Al1 C2 Cs1 S6 [R-3, no. 148]
functional: DFT (r2SCAN)
volume: 24.5 Å³ per atom

Cl8 Pb1 Sn3 [Cm, no. 8]
functional: DFT-PBEsol
volume: 28.2 Å³ per atom

Cu2 Te3 Zr1 [C2/m, no. 12]
functional: DFT (r2SCAN)
volume: 25.5 Å³ per atom

TiRh5 [Cmmm], -2% uniaxial strain along [001]
functional: DFT (LDA)
volume: 13.3 Å³ per atom

Ag1 In1 O4 Zn2 [I-42m, no. 121]
functional: DFT (r2SCAN)
volume: 13.8 Å³ per atom

Be1 Br1 Cl3 Cu2 [Cm, no. 8], -1.6% biaxial strain in the (010) plane
functional: GFN1-xTB (tight binding)
volume: 22.0 Å³ per atom

As1 Ga1
functional: optPBE-vdW
volume: 24.1 Å³ per atom
measured: volume = 22.59 Å³/atom (diffraction)

BAl3Sb4 [R3m]
functional: HISS
volume: 26.2 Å³ per atom

BiSeBr [P21/m]
functional: rVV10
volume: 32.4 Å³ per atom

As2 Ga4 Se1 Sn1 [I-42m, no. 121]
functional: DFT (LDA)
volume: 23.9 Å³ per atom

KCdF2Br [P4/mmm]
functional: r2SCANh
volume: 21.7 Å³ per atom

Hf2 S1 Sb1 [R3m, no. 160]
functional: OFR2
volume: 19.8 Å³ per atom

monoclinic WO3 [P2_1/c, no. 14]
functional: r2SCAN0+SOC
volume: 13.4 Å³ per atom
measured: volume = 13.24 Å³/atom (diffraction)

Cu2InAlS4 [I-4]
functional: HISS
volume: 19.9 Å³ per atom

Sc2 Se1 Te1 [R-3m, no. 166]
functional: SOGGA
volume: 21.8 Å³ per atom

As2 Co2 O7 [C2/m, no. 12], at 15 GPa
functional: mBEEF
remark: doubtful: the cell isn't fully relaxed
volume: 10.8 Å³ per atom
measured: As2 Co2 O7 (P-1) at ambient pressure: volume = 11.81 Å³/atom (295 K, diffraction)

BiSbO3 [Pna21]
functional: MACE-MPA-0 (machine-learned potential)
volume: 19.7 Å³ per atom

Mn1 Pt4 Ta2 V1 [Cmmm, no. 65]
functional: hybrid DFT (HSE06)
volume: 15.3 Å³ per atom

Ir2CuAl [P4/mmm]
functional: MS-PBEl
volume: 13.0 Å³ per atom

Mo5 Zr1 [P4/mmm, no. 123]
functional: DFT-PBEsol
volume: 16.2 Å³ per atom

Se1 Te5 Ti2 [Pm, no. 6]
functional: HSE06+D3(BJ)
volume: 23.6 Å³ per atom

Au1 Rh1 Zn1 Zr1 [I-4m2, no. 119]
functional: DFT (r2SCAN)
volume: 16.3 Å³ per atom

V6RuMo [P4/mmm]
functional: DFT (LDA)
volume: 12.8 Å³ per atom

rhombohedral MoS2, +2% uniaxial strain along [1-100]
functional: GFN1-xTB (tight binding)
remark: doubtful: it relaxed to a cell whose proportions differ from the given one's by over 8%
volume: 18.0 Å³ per atom
measured: unstrained MoS2 (R3m): volume = 17.61 Å³/atom (diffraction)

Ge1 O5 Sb2 [Cmc2_1, no. 36]
functional: DFT (r2SCAN)
volume: 14.4 Å³ per atom

Nb6MoW2Pt3 [Immm]
functional: PET-OMat-S (machine-learned potential)
volume: 17.1 Å³ per atom

Mo2TiS3Se3 [P3m1]
functional: r2SCAN+rVV10
volume: 19.5 Å³ per atom

Ge1 Ni1 [P2_13, no. 198]
functional: DFT-PBEsol
volume: 12.6 Å³ per atom
measured: Ge1 Ni1 (Pnma): volume = 13.40 Å³/atom (diffraction)

TiWCoCu [Pmmm], +1% uniaxial strain along [001]
functional: DFT (r2SCAN)
volume: 13.2 Å³ per atom

Li1 S1 Te1 Y1 [R-3m, no. 166]
functional: vdW-DF2
volume: 26.9 Å³ per atom

Ag1 Ga1 Pd2 [P4/mmm, no. 123]
functional: DFT (r2SCAN)
volume: 15.2 Å³ per atom

Na3 S1 Se3 Ta1 [Cm, no. 8]
functional: HISS
volume: 31.2 Å³ per atom